Simulation summary

compound	space group	case	theory	mean atomic volume [A^3/atom]	measured
CsSc13Hf6S32	No. 10	-	r²SCAN+rVV10	25.8	-
Sr3NiAs2S2	Cmcm	-	DFT-r2SCAN	29.6	-
CsNi3Ge3	No. 164	NM calculation	r²SCAN+rVV10	19.5	-
PrB6	Pm-3m	-	DFT-r2SCAN	10.2	volume 10.00 Å³/atom (diffraction)